Compound & Symmetry & System & Functional & Remark & Result & experimental value \\
\hline
CdPbSTe & R3m & - & r2SCAN & - & volume 27.2 Å³ per atom & - \\
Ti3PtSi4 & Pm & +1% isotropic strain within the (001) plane & revTPSS & - & density of states within about 0.2 eV of the Fermi level 0.635 states/eV per atom & - \\
LaAgO3 & Pm-3m & - & WC & - & volume 13.4 Å³ per atom & - \\
rhombohedral germanium monotelluride & - & +1.6% isotropic strain within the (11-20) plane & PBEsol & - & lowest optical phonon at the zone centre (negative if imaginary) 78.58 cm⁻¹ & - \\
SeMoO6 & P4/mmm & at 7.5 GPa & PBEsol & - & volume 12.3 Å³ per atom & - \\
Bi5SbSe6 & P3m1 & - & GFN1-xTB (tight binding) & - & volume 26.4 Å³ per atom & - \\
germanium & - & - & BLYP & - & volume 26.0 Å³ per atom & volume 22.63 Å³/atom (298 K, diffraction) \\
AuSbAsI & P3m1 & at 2 GPa & PBE & doubtful & lattice constant c 22.23 Å & - \\
CuSn5O6 & P4mm & - & LDA & - & density of states within about 0.4 eV of the Fermi level 0.150 states/eV per atom & - \\
Sb2TiFeO6 & Pmm2 & - & r2SCAN & not the ground state & density of states within about 0.2 eV of the Fermi level 0.121 states/eV per atom; spin polarisation near the Fermi level -82.73 %; largest spin moment on one atom 3.576 μB & - \\
ordered Sn0.1Ge0.7Si0.2 & R3m & - & PBE & - & volume 24.3 Å³ per atom & - \\
Hf2Ta2NbC5 & R-3m & - & SevenNet-l3i5 (machine-learned potential) & - & volume 11.8 Å³ per atom & - \\
TaNbC2 & P-6 & at 5 GPa & PBE & - & change in volume -2.063 % & - \\
CuAlW2O8 & P2 & - & PBE+U & doubtful & mean electron mass 2.47 electron masses & - \\
ordered Cd0.4Zn0.6Se0.2Te0.8 & R3m & [1-100] axis strained uniaxially by -2.4% & PBEsol & - & lattice constant a 4.283 Å; lattice constant c 53.75 Å; density 5.796 g/cm³; mean distance to the nearest neighbour 2.625 Å; shortest distance from Zn to its first shell of neighbours 2.619 Å; longest distance from Zn to its first shell of neighbours 2.645 Å & - \\
ScSbSeTe2 & - & 2D sheet, uniaxial ε = -1% along the shortest lattice translation & LDA & doubtful: the k-points may have missed a band edge, or a crossing of bands & ionization potential 6.00 eV & - \\
TiGe & P6_3/mmc & - & rSCAN & doubtful & mean Fermi velocity 3.102 10⁵ m/s & - \\
ordered In2S1.5Te1.5 & C2/m & - & r2SCAN+D3(BJ) & - & density of states within about 0.2 eV of the Fermi level 0.110 states/eV per atom & - \\
GeSSe & P3m1 & -1.6% isotropic strain within the (0001) plane & PBE+D3(BJ) & - & strain normal to the (0001) plane 1.477 % & - \\
Ti2NbN3 & I4/mmm & +2.25% biaxial strain in the (001) plane & optB88-vdW & - & density of states within about 0.2 eV of the Fermi level 0.474 states/eV per atom & - \\
selenium & P3_121 & -2.25% isotropic strain within the (0001) plane & LDA & - & calculated smallest direct gap 0.197 eV & unstrained Se (P3221): smallest direct gap 1.95 eV (at an unstated temperature) \\
B1 rubidium fluoride & - & -2% isotropic strain within the (110) plane & RPBE+D3 & doubtful & hole mass (harmonic mean over directions) 3.559 m_e & - \\
tantalum(IV) sulfide & Pa-3 & - & r2SCAN & - & density of states within about 0.4 eV of the Fermi level 0.788 states/eV per atom & - \\
Cd2ZnS2Se & Imm2 & - & PET-MAD-S 1.6 (machine-learned potential) & - & energy of formation -0.86 eV per atom & - \\
rock-salt gallium(III) nitride & - & - & PBEsol & - & calculated smallest direct gap 2.788 eV & GaN (wurtzite, P63mc): band gap 3.45 eV (298 K) \\
Hg6SSe5 & P3m1 & - & Stillinger-Weber (force field) & without LO-TO splitting & top optical phonon 334 cm⁻¹ & - \\
ordered GaSb0.25As0.75 & P3m1 & - & PBEsol & - & volume 24.4 Å³ per atom & - \\
BAl3N4 & Pmm2 & - & GW (G0W0 from PBEsol) & - & calculated smallest direct gap 4.343 eV & - \\
ScBa2TaO6 & P4/mmm & P4/mmm order with 67% unlike pairs & SevenNet-0 (machine-learned potential) & - & bulk modulus 141 GPa & - \\
GdFe4Si2 & P4_2/mnm & - & PBE+U & - & volume 13.6 Å³ per atom & - \\
Fe3PtNi2 & P4/mmm & - & LAK & - & density of states within about 0.2 eV of the Fermi level 0.726 states/eV per atom; spin polarisation near the Fermi level -63.76 %; largest spin moment on one atom 3.225 μB & - \\
yttrium niobate & P2/c & - & AM05 & - & calculated band gap 3.27 eV & YNbO4 (C2/c): band gap 4.4 eV (transmittance) \\